Ba5Ta4O15 in P-3m1 | a search for hops corrected in HSE06 (with a learned potential, which alone relaxed some or all structures) | Em (Cu_i, lowest-barrier path, HSE06) 1.391 eV
YNi2Ga in P63/mmc, (10-13)-oriented surface, without spin polarization | r2SCAN+rVV10 | workfunction 3.8 eV
Hf14ZrWO32 in P1 | r²SCAN | calculated band-gap energy 1.6 eV
La3HfBi5 in P63/mcm | r²SCAN | average volume per atom 31 A^3/atom [experimental value: volume 29.77 Å³/atom (293 K, diffraction)]
BeSnAsP in Cc | HSE | calculated Eg (direct) 1.53 eV | calculated band-gap energy (incl. SOC) 1.32 eV
Th3Pt4Zn4 in Immm | r2SCAN+rVV10 | average volume per atom 20 A^3/atom
NiGeTeO6 in P-31c, neutral Ni-site vacancy, Ni-rich regime | r2SCAN+U | E_f 6.8 eV
Zr3GaC2 in P63/mmc | r²SCAN | E_surf for the lowest-energy termination of the most easily formed face in the C-rich limit 1.85 J m⁻² | Φ (lowest-energy face, lowest-energy termination, C-rich limit) 4.50 eV
ordered Hf0.5Zr0.5C in P4/mmm, (001)-oriented surface | r2SCAN+rVV10 | surface energy 2.1 J m⁻²
SrPd6Ga4 in P-6m2 | r²SCAN | average energy of a set of vacancies 0.99 eV
TaRh in Pmma | r²SCAN | surface energy weighted by Wulff facet area fractions 2.39 J m⁻² | flatness of the Wulff polyhedron 1.01 | particle elongation (Gibbs–Wulff construction) 1.05 | sphericity of the equilibrium crystal shape 0.95 | nanoparticle formation energy (size 5 nm) -0.174 eV atom⁻¹
Ba2ZnSe3 in Pnma | r²SCAN | calculated band-gap energy 2.2 eV
MnPt7 in Fm-3m, neutral Mn-site vacancy, Mn-rich regime | r²SCAN | E_f 2.3 eV
Mg2Pd2Si in C2/c | r²SCAN | E_f -0.6 eV atom⁻¹
Zr7RhPd16Ga8 in Fm-3m, no spin | r²SCAN | average volume per atom 16 A^3/atom
RbYP2O7 in P21/c | r²SCAN | crystal density 3.25 g/cm3 | formation energy ΔEcp relative to the most competing phases 0 meV atom⁻¹ | cohesive energy 5.78 eV atom⁻¹
FePdSb6 in C2/m, (100)-oriented surface, without spin polarization | r²SCAN | surface energy 0.8 J m⁻²
Ti4VSi3 in I4/mcm, (111)-oriented surface | r²SCAN | workfunction 4.2 eV
ZrTi7Nb8Sb8O48 in P1 | r2SCANh | E_f -2.7 eV atom⁻¹
Gd2GeBr2 in P-3m1 | r2SCAN+rVV10 | E_f -1.6 eV atom⁻¹
alpha-PbO2-type GeO2, (011)-oriented surface | GGA-PBEsol | surface energy 1.3 J m⁻²
KGe2V3O9 in P63/mmc | r2SCAN+U | magnetic moment per atom 0.0 μ_B/atom
Y2TiN in Immm | r²SCAN | E_f -1.0 eV atom⁻¹
CaPd5Ge2 in I4/mmm, (100)-oriented surface | r²SCAN | surface energy 0.9 J m⁻²